Simulation summary

CaWO4 [I41/a] | DFT (r2SCAN) | lattice constant a 5.240 Å; vs experiment: a = 5.25, c = 11.39 Å (scheelite)
kyawthuite (BiSbO₄) | vdW-DF-cx | lattice constant a 12.022 Å | lattice constant b 4.949 Å | lattice constant c 5.475 Å | cell angle β 106.50 degrees; vs experiment: b = 4.889 Å (powder XRD, on the paper's own axes)
Eu₃In₂P₄ [Pnnm] | B3LYP | lattice constant a 7.056 Å | lattice constant b 16.260 Å | lattice constant c 4.326 Å; vs experiment: a = 6.699, b = 16.097, c = 4.271 Å (90 K, diffraction, on the paper's own axes)
AlOCl [Pmmn] | rVV10 | lattice constant a 3.192 Å | lattice constant b 3.644 Å | lattice constant c 7.784 Å; vs experiment: a = 3.61, b = 3.62, c = 7.67 Å (diffraction, on the paper's own axes)
hexagonal CrH [P6₃/mmc] | PBE+D3 | lattice constant a 2.645 Å | lattice constant c 4.301 Å; vs experiment: a = 2.719, c = 4.433 Å (powder, 8 K, neutron diffraction)
Nd3Ni13B2 [P6/mmm] | AM05 | lattice constant a 4.950 Å | lattice constant c 10.801 Å; vs experiment: a = 5.005, c = 10.904 Å (hexagonal, X-ray diffraction)
monoclinic Cu₂SnS₃ | optB86b-vdW | lattice constant a 6.661 Å | lattice constant b 11.533 Å | lattice constant c 6.691 Å | cell angle β 109.68 degrees; vs experiment: a = 6.66, b = 11.54, c = 6.66 Å (powder, XRD, on the paper's own axes)
Ru₃Sn₇ [Im3̄m] | B3LYP | lattice constant a 9.517 Å; vs experiment: a = 9.35 Å (D8f)
heazlewoodite (Ni₃S₂) | LAK | lattice constant a 5.788 Å | lattice constant c 7.223 Å; vs experiment: a = 5.746, c = 7.134 Å (heazelwoodite, rhombohedral)
BaFeSi₄O₁₀ [P4/ncc] | r²SCANh | lattice constant a 7.524 Å | lattice constant c 16.165 Å; vs experiment: a = 7.495, c = 16.05 Å (gillespite, X-ray diffraction)
YNiSi₃ [Cmmm] | HSEsol | lattice constant a 3.885 Å | lattice constant b 20.793 Å | lattice constant c 3.908 Å; vs experiment: a = 3.93, b = 21.021, c = 3.96 Å (single crystal, single-crystal X-ray diffraction, on the paper's own axes)
eulytine-type Bi₄Ge₃O₁₂ | hybrid DFT (HSE06) | lattice constant a 10.604 Å; vs experiment: a = 10.52 Å
PbFeO(BO₃) [Pnma] | DFT (r2SCAN) | lattice constant a 7.046 Å | lattice constant b 5.975 Å | lattice constant c 8.388 Å; vs experiment: a = 6.984, b = 5.974, c = 8.345 Å (diffraction, on the paper's own axes)
cubic perovskite RbCoF₃ | DFT (PBEsol) | lattice constant a 4.087 Å; vs experiment: a = 4.127 Å (cubic perovskite)
HgSO4 [Pmn21] | DFT-LDA | lattice constant a 6.525 Å | lattice constant b 4.704 Å | lattice constant c 4.760 Å; vs experiment: a = 6.581, b = 4.785, c = 4.821 Å (diffraction, on the paper's own axes)
VCl₃ [R3̄] | PBE0 | lattice constant a 6.145 Å | lattice constant c 20.218 Å; vs experiment: a = 6.045 Å (FeCl3 type, X-ray powder diffraction)